In2N5Sc2Y [Imm2] / r²SCAN+rVV10+SOC / volume 12.5 Å³/atom
GeO8SiSn2 [P2/m], (001) biaxial strain, ε = +1.5% / rigid-ion Morse (force field) / volume 10.5 Å³/atom
AlCuPt [F-43m] / PBE / volume 16.8 Å³/atom
Co2PtSi6 [Immm], -0.75% biaxial strain in the (100) plane / PET-OMat-S (machine-learned potential) / volume 13.8 Å³/atom
Ag2Cl6Re [R-3], (0001) biaxial strain, ε = -1.6% / rev-vdW-DF2 / volume 22.4 Å³/atom; vs experimental value: unstrained Ag2Cl6Re (R-3): volume 23.19 Å³/atom (293 K, diffraction)
Sn3SiGe4 [Amm2], +1.6% uniaxial strain along [001] / PBE / volume 28.2 Å³/atom
Co9Mn5 [P3m1] / PBE (remark: doubtful) / volume 10.6 Å³/atom
Se5TaV [Pmc2_1] / PBEsol / volume 23.8 Å³/atom
hexagonal close-packed tungsten / PW91 / volume 16.5 Å³/atom; vs experimental value: W (Im-3m): volume 15.85 Å³/atom (diffraction)
Cu3Ir3V2 [P-4m2], external pressure of 15 GPa / PBEsol / volume 12.2 Å³/atom
KLaO6Zr2 [Pmm2] / PBEsol / volume 14.0 Å³/atom
BST50 [P4/mmm], +1.5% strain applied along the [001] axis / PBE / volume 12.7 Å³/atom
2H β-gallium selenide / PBEsol+D3(BJ) / volume 23.2 Å³/atom; vs experimental value: volume 24.13 Å³/atom (diffraction)
Cu3Si [Fm-3m] / PBEsol / volume 11.6 Å³/atom
Al4PSb3 [P-4m2] / PBEsol / volume 26.9 Å³/atom
lead zirconate [Amm2] / MACE-MPA-0 (machine-learned potential) / volume 15.3 Å³/atom; vs experimental value: volume 14.36 Å³/atom (diffraction)